DFT results

PBEsol gives Cs₂F₆LiNa₃ (space group C2, No. 5) a shear modulus (Hill average) of 15.49 GPa, a Young's modulus (Hill average) of 40.59 GPa, a highest zone-centre vibration of the computed cell of 385.8 cm⁻¹, an energy of mixing from CsNa2F3 and CsLi2F3 in the Immm structure of 8.98 meV/atom, a Poisson's ratio (Hill average) of 0.310 and a longitudinal speed of sound in a polycrystal of 3.818 km/s.
revTPSS predicts that Ru₂TaTi (space group Fm-3m, No. 225) has a volume of 14.9 Å³/atom.
PET-OMat-S (machine-learned potential) gives FeNb₂NiSn₂ (space group I-42d, No. 122) a lowest optical phonon at the zone centre (negative if imaginary) of 89.77 cm⁻¹.
LDA predicts that CoMg₄Pt₃Sb₄ (space group P-43m, No. 215) (remark: doubtful: it includes the strain energy of another functional's geometry) has a formation energy of -0.59 eV/atom.
HSE06+D3 predicts that PCl3 (space group P63) (at 1 GPa) has a lowest optical phonon at the zone centre (negative if imaginary) of 48.84 cm⁻¹.
PET-OMat-S (machine-learned potential) gives LuCuSe2 (space group Pnma) a mean lattice thermal conductivity at 300 K of 0.987 W/(m K) and a mean lattice thermal conductivity at 300 K with a single isotope of each element of 0.988 W/(m K).
PBEsol predicts that Ag₂LaZn₄ (space group I4/mmm, No. 139) has an elastic constant C33 of 182.4 GPa, an elastic constant C44 of 18.47 GPa, a Poisson's ratio (Hill average) of 0.341, a longitudinal speed of sound in a polycrystal of 4.006 km/s, a transverse speed of sound in a polycrystal of 1.968 km/s and an elastic Debye temperature of 253.3 K.
PBEsol predicts that HgTe (space group Pmmn, No. 59) has a shear modulus (Hill average) of 7.09 GPa, a Young's modulus (Hill average) of 18.86 GPa, a Poisson's ratio (Hill average) of 0.330, a longitudinal speed of sound in a polycrystal of 1.962 km/s, a transverse speed of sound in a polycrystal of 0.989 km/s and an elastic Debye temperature of 98.56 K. Experimentally, HgTe (F-43m) has a shear modulus of 14.7 GPa, a Young's modulus of 39.4 GPa (290 K, Hill average from single-crystal stiffnesses), a Poisson's ratio of 0.35 (290 K, Hill average from single-crystal stiffnesses) and a longitudinal speed of sound of 2.76 km/s (298 K). Experimentally, HgTe (zincblende, F-43m) has a Debye temperature of 148 K (calorimetric, low-temperature limit).
HSEsol predicts that BaGeZn (space group P6₃/mmc, No. 194) ((0001)-plane biaxial strain: +1.6%) has a volume of 27.5 Å³/atom. Experimentally, unstrained BaGeZn (P63/mmc) has a volume of 27.68 Å³/atom (diffraction).
r²SCAN+SOC gives cuprostibite (Cu₂Sb) a volume of 16.2 Å³/atom. As measured, it has a volume of 16.28 Å³/atom (diffraction).
r2SCAN predicts that CdHg₂S₃TeZn (space group Amm2, No. 38) (sheared by +6.75% between the [010] and [001] axes) has a mean distance to the nearest neighbour of 2.485 Å, a shortest distance from S to its first shell of neighbours of 2.323 Å and a longest distance from S to its first shell of neighbours of 2.617 Å.
PBEsol predicts that PtSn₂Ti₆ (space group P-62m, No. 189) has a bulk modulus of 132 GPa.